Q: What does RPBE give for MoGaSi(0001) surface in P3212, No. 153 (13.2 Å film) (remark: doubtful: it includes the strain energy of another functional's geometry)?
A: The surface energy σ is 1.78 J m⁻².

Task: estimate the DFT (r2SCAN) result for A7 antimony(11-20) surface (10.9 Å film) (remark: doubtful: it includes the strain energy of another functional's geometry).
Answer: surface energy σ 0.42 J m⁻²

Task: estimate the DFT (LDA) result for InGa4P3As2(010) surface in Cm, No. 8 (4.0 Å film).
Answer: ionization potential 5.49 eV

Task: estimate the DFT (r2SCAN) result for TaNb2WO8 in P-1, No. 2 (remark: doubtful: the cell and its end members may not have kept one structure).
Answer: excess enthalpy over a mechanical mixture of C2/m Nb3WO8 and C2/m Ta3WO8 -0.240 meV per atom

When Si0.5Ge0.5 (alloy, amorphous) is measured, the optical gap is 1.43 eV (film, hydrogenated a-Si,Ge:H, about 50 at.% Ge, magnetron sputtered, Tauc plot).
Q: What does PBE0@PBE give for zinc-blende SiGe?
A: The computed VBM–CBM gap is 1.71 eV.

Experiment gives BN (R3m) an optical gap of 6.15 eV (film, 1 layer, 4 K, deep-UV reflectance contrast).
Task: estimate the DFT (LDA) result for a sheet of r-BN in R3m (3 layers).
Answer: computed VBM–CBM gap 4.05 eV

Task: estimate the PET-OMAD-S (machine-learned potential) result for the (11-20) surface of TaPbSe2 in P-6m2 (8.5 Å film).
Answer: surface energy σ 0.90 J m⁻²

Q: What does AM05 give for Ge-site P (PGe) (site 3 of 5) in Si3Ge5 in P3m1, No. 156 (20% P) (remark: doubtful)?
A: The total spin moment per cell is 0.206 μ_B and the largest on-site spin moment is 0.089 μ_B.

Q: What does DFT (PBE) give for Cu2GaAlO4(11-20) surface in P-3m1, No. 164 (5.8 Å film)?
A: The computed min. direct gap is 0.917 eV.

Q: What does DFT (LDA) give for a neutral Al vacancy (site 2 of 3) in NbWAl6 in Cmmm (32-atom cell, from the pure elements) (remark: doubtful: it includes the strain energy of another functional's geometry)?
A: The defect formation enthalpy ΔHf is 1.28 eV.

Task: estimate the DFT (PBE) result for Sc2Ge4TaNbO16 in C2.
Answer: computed VBM–CBM gap 3.00 eV

Q: What does hybrid DFT (HSE06) give for SnHf2TiO8 in P3m1, No. 156?
A: The computed VBM–CBM gap is 5.41 eV.

Task: estimate the DFT (PBE) result for CdHgZnTe3(010) surface in Imm2, No. 44 (9.2 Å film).
Answer: mean nearest-neighbour (NN) spacing 2.734 angstrom, film thickness measured between the outermost atomic centers 7.408 angstrom and shortest interatomic distance d_min 2.624 angstrom

Q: What does DFT (PBE) give for a (001) slab of nickel oxide (about 8 Å thick, with Mg for the outermost Ni)?
A: The E_vac − EF is 3.37 eV.

Q: What does hybrid DFT (HSE06) give for Si-site Ag (AgSi) in titanium orthosilicate in P321, No. 150 (1 in 6)?
A: The computed max. energy gap near EF is 3.240 eV, the computed energy gap between occupied and unoccupied states is 1.835 eV, the total spin moment per cell is 3 μ_B and the largest on-site spin moment is 0.817 μ_B.

Task: estimate the SevenNet-0 (machine-learned potential) result for a neutral B monovacancy (VB) in calcium hexaboride in Pm-3m, No. 221 (56-atom cell, B-rich).
Answer: defect formation enthalpy ΔHf 2.32 eV